NaSi2O4(OH)·H2O (Fdd2): calculated and measured properties

Volume
- calculated, r2SCAN meta-GGA: 10.76 Å³/atom
- calculated, MACE-MPA-0 (machine-learned potential): 11.31 Å³/atom
- calculated, DFT (PBEsol): 10.86 Å³/atom
- lab: 10.89 Å³/atom (diffraction)

Density
- calculated, r2SCAN meta-GGA: 2.29 g/cm³
- lab: 2.26 g/cm³ (grumantite, X-ray density from cell)
- lab: 2.21 g/cm³ (grumantite)
- lab: 2.264 g/cm³ (grumantite, from X-ray cell)